Calculated properties

MACE-MPA-0 (machine-learned potential) run on orthorhombic GeSi₂C₂Sn in Imm2, #44 finished: average volume per atom = 15 Å3/atom
DFT (r2SCAN) run on HSnPO₃, 2D sheet, +2.25% uniaxial strain in its plane, at right angles to a shortest lattice vector finished: unit cell dimension a = 4.606 angstrom, unit-cell parameter b = 6.385 angstrom, vertical distance between the top and bottom atoms = 4.711 angstrom, smallest first-neighbour distance of tin = 2.112 angstrom, maximum first-shell Sn–neighbour separation r_max = 2.163 angstrom, in-plane transverse strain = -0.101 %
PET-OMAD-S (machine-learned potential) run on Ba2PSbS6 in Fm-3m finished: lowest optical-branch frequency at the BZ center (negative for an imaginary mode) = -119.0 1/cm
PBE+D3(BJ) run on indium monoselenide, 2D sheet finished: CBM depth below vacuum = 4.3 eV
DFT (PBE) run on InAlN2 in Pmn21, at 4.5 GPa finished: unit cell dimension a = 3.291 angstrom, unit-cell parameter b = 5.857 angstrom, c-axis lattice parameter = 5.277 angstrom, ρ_calc = 5.544 g/cm^3, average nearest-neighbor distance ⟨dNN⟩ = 1.945 angstrom, smallest first-neighbour distance of indium = 2.123 angstrom
DFT (PBEsol) run on cubic ZrHf₃C₄ in Pm3̄m, #221, on the lattice of Hf3TaC4 finished: average nearest-neighbor distance ⟨dNN⟩ = 2.279 angstrom, average of the 6 shortest interatomic distances from the Zr site = 2.279 angstrom
DFT (PBEsol) run on PtNi2 in I4/mmm finished: magnetization M = 0.5 μ_B/atom
DFT (PBEsol) run on hexagonal MoW₄N₅ in P6̄m2, #187, +0.8% biaxial strain in the (0001) plane (remark: doubtful) finished: DOS near EF (about ±0.2 eV) = 0.553 states/eV per atom, strain energy = 2.231 meV/atom
HSE06@PBE run on Ga2TeSe, sheet, +1% uniaxial strain in its plane, at right angles to a shortest lattice vector finished: calculated electronic band gap = 1.9 eV
GFN1-xTB (tight binding) run on rutile titania in P4₂/mnm, #136, +3.6% biaxial strain in the (001) plane finished: strain energy = 15.53 meV/atom, mean in-plane stress σ∥ (positive = tensile) = 6.882 GPa
DFT (r2SCAN) run on ZrTiN2 in R-3m finished: DOS near EF (about ±0.2 eV) = 0.379 states/eV per atom
DFT (PBE) run on β-molybdenum disilicide in P6₄22, #181 finished: average volume per atom = 14 Å3/atom [experiment: MoSi2 (I4/mmm): volume = 13.42 Å³/atom (diffraction)]
PET-OMAD-S (machine-learned potential) run on Al3AsSb2 in P3m1 (remark: without LO-TO splitting) finished: highest Γ-point phonon frequency = 346 1/cm
MACE-MPA-0 (machine-learned potential) run on triclinic LaB₂O₄Cl in P1̄, #2, at 4 GPa finished: average volume per atom = 13 Å3/atom [experiment: LaB2O4Cl (P-1) at ambient pressure: volume = 13.53 Å³/atom (diffraction)]
RPBE run on monoclinic TaW₇ in C2/m, #12 finished: average volume per atom = 16 Å3/atom
revPBE+D3(BJ) run on InGaAl2Se6 in R3 (remark: doubtful: it includes the strain energy of another functional's geometry) finished: E_f = -0.6 eV per atom